Computed values

Calculations on Au$_7$Si$_2$ [P$\bar{3}$m1] with GGA-PBEsol yield a calculated energy gap of 0.00 eV.
With r²SCAN+rVV10, we obtain for C7H5NO5 [P-1] a volume of 9.4 Å^3/atom. Measurements on it find a volume of 10.21 Å³/atom (298 K, diffraction).
Calculations on C$_4$H$_{12}$Br$_4$CuN$_2$ [C2/c] (at 9 GPa) with HSE06+D3 yield an a of 9.649 Å, a b of 6.306 Å, a lattice parameter c of 15.07 Å, a density of 3.668 g/cm3, an average nearest-neighbor distance of 1.337 Å and a minimum first-shell coordination distance d$_{min}$ of N of 1.029 Å.
With r²SCAN, we obtain for Sc$_2$YSi$_4$ [Immm] a bulk modulus of 104 GPa.
With BEEF-vdW, we obtain for Ta$_2$TiGe$_6$ [C222] a DOS near E$_F$ (about ±0.2 eV) of 0.303 states/eV per atom.
Calculations on Bi2SnTeSe4 [P1] with evGW0@r²SCAN yield a calculated direct band gap of 1.505 eV.
Calculations on 4H-SiC [P6$_3$mc] with HSE yield a calculated energy gap of 3.18 eV. Experimentally, it has a band gap of 3.23 eV (4H, 300 K).
With GGA-PBEsol, we obtain for CsHgN3O6 [R3] (-4.5% biaxial strain in the (0001) plane) (remark: doubtful: two programs disagree under PBEsol) a calculated energy gap of 1.15 eV.
With r²SCAN, we obtain for MgPbSSe [P2/m] a formation energy from the elements of -0.95 eV per atom.
Calculations on KAlSe2 [I4/mcm] (-1.2% biaxial strain in the (001) plane) with r²SCAN yield a photon energy at which the absorption coefficient reaches 10 μm⁻¹ of 4.335 eV, a spectral reflectance at 589 nm of 15.70 %, a refractive index n (λ = 589 nm) of 2.312, an extinction coefficient at 589 nm of 0.000, a refractive index n (λ = 193 nm) of 2.706 and an extinction coefficient at 193 nm of 1.986.
Calculations on NiRh$_5$ [Cmmm] with r²SCAN+rVV10 yield a DOS near E$_F$ (about ±0.2 eV) of 1.629 states/eV per atom.
Calculations on AlGaTa$_6$ [P$\bar{6}$m2] with MACE-MPA-0 (machine-learned potential) yield a lowest optical phonon frequency at Γ (imaginary shown as negative) of 27.52 cm⁻¹.
With GGA-PBEsol, we obtain for In$_4$GaAsSb$_4$ [R3m] (+1% [0001] uniaxial strain) a calculated energy gap of 0.00 eV.
With SevenNet-0 (machine-learned potential), we obtain for CoLiRbSe$_2$ [I$\bar{4}$m2] (remark: not the ground state) a formation energy from the elements of -0.74 eV per atom.
Calculations on octahydridosilsesquioxane (Si2O3H2) [R-3] with GW (G₀W₀@PBEsol) yield a calculated energy gap of 9.14 eV.
Calculations on Er2Pt2In [P4/mbm] with r²SCAN+SOC yield a net magnetic moment μ of 1.14 μB/atom.
Calculations on C$_{18}$H$_{14}$O$_2$Se$_2$ [P$\bar{1}$] (+3% equibiaxial strain in (001)) with HSE06+D3 yield an a of 4.066 Å, a b of 10.40 Å, a lattice parameter c of 10.72 Å, a density of 1.719 g/cm3, an average nearest-neighbor distance of 1.172 Å and a minimum first-shell coordination distance d$_{min}$ of C of 1.083 Å.
With GGA-PBEsol, we obtain for LiSb$_3$O$_4$Br$_2$ [Amm2] (+1% equibiaxial strain in (100)) an electron effective mass of 0.54 mₑ.
With LDA+U, we obtain for KUF6 [R-3] a net magnetic moment μ of 0.12 μB/atom.
With Stillinger-Weber (force field), we obtain for Hg$_3$ZnSTe$_3$ [Pmm2] a bulk modulus of 50 GPa.
Calculations on FeTeCl$_7$ [P1] (at 2 GPa) with r²SCAN yield a max. atomic spin moment m$_s$ of 3.853 μB.
With rev-vdW-DF2, we obtain for LaIr2Al2 [I4/mmm] a DOS near E$_F$ (about ±0.2 eV) of 0.512 states/eV per atom.
With GGA-PBEsol, we obtain for PdRu$_2$CoGe$_4$ [Pm] a Ru-site bond length averaged over the 10 nearest neighbours of 2.683 Å.
With r²SCAN, we obtain for Ga$_2$MnSbO$_8$ [Cmmm] a DOS near E$_F$ (about ±0.4 eV) of 0.264 states/eV per atom, a spin polarization ratio near the Fermi energy of 73.74 % and a max. atomic spin moment m$_s$ of 2.432 μB.
Calculations on In$_2$Co$_4$Y$_2$La [C2/m] with r²SCAN yield a calculated energy gap of 0.00 eV.
Calculations on LiAgC2 [P-6m2] with HSE12 yield a calculated direct band gap of 3.761 eV and a directionally averaged hole effective mass (harmonic mean) of 1.217 mₑ.
Calculations on InAl [Fdd2] with HSE yield a DOS near E$_F$ (about ±0.4 eV) of 0.411 states/eV per atom.
With N12, we obtain for BiAu$_2$BaSb [P2$_1$/m] (remark: doubtful) a DOS near E$_F$ (about ±0.2 eV) of 0.362 states/eV per atom.
Calculations on Ga$_2$InSc$_2$N$_5$ [C2/m] with GGA-PBEsol yield an a of 9.742 Å, a b of 4.483 Å, a lattice parameter c of 6.936 Å, a density of 6.364 g/cm3 and an average nearest-neighbor distance of 2.119 Å.
With GGA-PBEsol, we obtain for MnMg$_6$As$_2$ [P$\bar{6}$2m] (+0.75% [0001] uniaxial strain) a volume of 19.7 Å^3/atom.
With rev-vdW-DF2, we obtain for eriochalcite (H$_4$CuO$_2$Cl$_2$) (at 7.5 GPa) a max. atomic spin moment m$_s$ of 0.588 μB.
With OFR2, we obtain for WAs2 [Cmc21] a volume of 17.0 Å^3/atom.